Formula & Symmetry & System & Functional & Remark & Calculated band gap E_g [eV] & experiment \\
\hline
CsIrS2 & R3m & - & DFT-HSE06 & - & 2.4 & - \\
InGaAlSb3 & Cm & -1.5% uniaxial strain along [001] & DFT-HSE06 & doubtful: the k-mesh, or the interpolation on it, may be too coarse & 1.0 & - \\
Al2In2SrBaTe8 & P422, no. 89 & - & DFT-HSE06 & - & 1.6 & - \\
AgLi5O4 & C2/m, no. 12 & - & r2SCANh & - & 2.6 & - \\
SnCo & P2_1/c, no. 14 & on the lattice of IrSn & PBEsol+DMFT & - & 0.0 & unstrained SnCo (P6/mmm): band gap = 0 eV (metallic, no gap) \\
Ti2Al2O7 & C2/c, no. 15 & at 12 GPa & DD-RSH-CAM & - & 6.0 & - \\
V4N & Pm-3m & +1% biaxial strain in the (110) plane, other dimensions held & DFT-HSE06 & - & 0.0 & - \\
PtZr2Si2 & Immm, no. 71 & - & DFT-HSE06 & - & 0.0 & - \\
Ni4PtPd2Fe & Pmmm, no. 47 & on the lattice of FeCo2PtNi4 & HISS & - & 0.0 & - \\
beta-PbO & Pbcm & at 1 GPa & rev-vdW-DF2 & - & 1.9 & PbO (massicot (β), Pbcm) at ambient pressure: band gap = 2.8 eV (approximate value) \\
Ga6PAs2Sb3 & P1, no. 1 & - & DFT-PBEsol & doubtful: it relaxed to a cell whose proportions differ from the given one's by over 8% & 0.0 & - \\
MoSe2 & P-6m2 & at 1.5 GPa & DD-RSH-CAM & - & 1.7 & MoSe2 (P-6m2): optical gap = 1.64 eV (film, 1 layer, 12 K, micro-photoluminescence) \\
InCa5 & C2/m, no. 12 & - & DFT-HSE06 & - & 0.0 & - \\
Mg2Hg2STe3 & Pmmm, no. 47 & - & DFT-HSE06 & - & 0.0 & - \\
beta-USi2 & P6/mmm & +3% biaxial strain in the (10-10) plane & DFT-HSE06 & - & 0.0 & - \\
Ag2Pd3Sb & Cmmm, no. 65 & - & optB88-vdW & - & 0.0 & - \\
W3Se2Te4 & P3m1, no. 156 & -0.8% uniaxial strain along [1-100] & r2SCAN+rVV10 & - & 0.5 & - \\
AlGa3P3As & Pmm2, no. 25 & - & DFT-HSE06 & - & 2.1 & - \\
orthorhombic calcium zirconium trioxide & - & -1.6% uniaxial strain along [010] & LDA (VWN) & - & 3.9 & - \\
CdZn2Se3 & Cmc2_1, no. 36 & - & GW (G₀W₀@r2SCAN) & - & 2.2 & - \\
SnCuYS3 & P2_1/m, no. 11 & +3% biaxial strain in the (001) plane, other dimensions held & DFT-HSE06 & - & 2.1 & - \\
In2S2Se & I4_1md, no. 109 & - & DFT-PBEsol & - & 1.7 & - \\
CrCsS2O8 & P-3, no. 147 & - & DFT-HSE06 & - & 5.0 & - \\
Pb3S2Te & P-3m1, no. 164 & - & PBE0 & - & 1.4 & - \\
Pd12Ag3Sn & P4/mmm & - & PBEsol+DMFT & - & 0.0 & - \\
Pt4ZnO8 & R-3m & - & DFT-PBEsol & - & 0.0 & - \\
Ti3Si3CN5 & P3m1, no. 156 & - & DFT-HSE06 & - & 0.0 & - \\
RhIrV2 & Cmmm, no. 65 & +1.8% shear strain between [100] and [001] & DFT (LDA) & - & 0.0 & - \\
NaSrTiNbO6 & F-43m & - & DD-PBE0 & - & 3.1 & - \\
Sc4C3 & I-43d, no. 220 & +0.5% biaxial strain in the (001) plane & DFT-HSE06 & - & 1.0 & - \\
FeIn2BiO6 & R3, no. 146 & - & DFT (LDA) & not the ground state & 0.3 & - \\
thallium gallium ditelluride (TlGaTe2) & Ama2, no. 40 & - & HSEsol & - & 1.3 & TlGaTe2 (I4/mcm): band gap = 0.84 eV (thermal gap from electrical transport) \\